Computed values

Within MACE-MPA-0 (machine-learned potential), CoB [I4$_{1}$/amd, #141] is found to have a shear modulus (Hill average) of 124.1 GPa, a Young's modulus (Hill average) of 322.1 GPa, an elastic constant C11 of 344.4 GPa, an elastic constant C12 of 234.9 GPa, an elastic constant C13 of 193.1 GPa and an elastic constant C33 of 470.4 GPa.
Within MS-PBEl, TiMo$_{2}$Al$_{2}$ [P4/mbm, #127] is found to have a density of states within about 0.2 eV of the Fermi level of 0.338 states/eV per atom.
LiCaBN$_{2}$ [I$\bar{4}$m2, #119] was studied in DFT (PBEsol), where its static dielectric constant equals 11.
Within PET-OMat-S (machine-learned potential), Ti$_{5}$Ru$_{3}$Ga$_{2}$ [P3m1, #156] is found to have an elastic constant C44 of 9.61 GPa and a Poisson's ratio (Hill average) of 0.399.
Within r2SCAN meta-GGA, V2Pd3 [I4/mmm] (+1.5% uniaxial strain along [110]) is found to have a lattice constant a of 2.710 Å, a lattice constant c of 19.31 Å, a density of 9.867 g/cm³, a mean distance to the nearest neighbour of 2.647 Å, a shortest distance from Pd to its first shell of neighbours of 2.633 Å and a longest distance from Pd to its first shell of neighbours of 2.885 Å.
TiMoNiAl$_{5}$ [Pmm2, #25] was studied in r²SCAN-L (remark: doubtful: it includes the strain energy of another functional's geometry), where its formation energy equals -0.4 eV/atom.
Ti$_{3}$Pd$_{2}$PtIn$_{3}$ [P$\bar{6}$2m, #189] was studied in DFT (PBEsol), where its density of states within about 0.2 eV of the Fermi level equals 0.690 states/eV per atom, its spin polarisation near the Fermi level equals -12.68 % and its largest spin moment on one atom equals 0.313 μB.
SnPTe3 [P21/m] was studied in WC, where its density of states within about 0.4 eV of the Fermi level equals 0.379 states/eV per atom.
Within LAK, IrSn$_{2}$ [Fm$\bar{3}$m, #225] is found to have a volume of 22 Å³/atom. In experiments on it, the volume is 21.22 Å³/atom (diffraction).
Within HSE06 hybrid DFT, ordered In$_{0.75}$Ga$_{0.25}$P$_{0.5}$As$_{0.5}$ [Cmm2, #35] is found to have a theoretical smallest direct gap of 0.997 eV.
Within r²SCAN+D3(BJ), CH$_{3}$BrClF [Pnma, #62] (remark: doubtful) is found to have an electron effective mass of 2.49 m_e.
Within vdW-DF2, ordered Ge$_{0.5}$Sn$_{0.5}$S$_{0.25}$Te$_{0.75}$ [P4/mmm, #123] is found to have a formation energy of -0.2 eV/atom.
Co4Pt3Ni3 [P3m1] was studied in r²SCAN+rVV10, where its volume equals 12 Å³/atom.
Within MACE-MPA-0 (machine-learned potential), LaRuAl [C2/m] is found to have a formation energy of -0.5 eV/atom.
Within HSE06 hybrid DFT, Zr2N2Te [Immm] is found to have a theoretical smallest direct gap of 1.327 eV.
Within optB88-vdW, Zr$_{2}$TaVGe$_{2}$ [Immm, #71] is found to have a volume of 18 Å³/atom.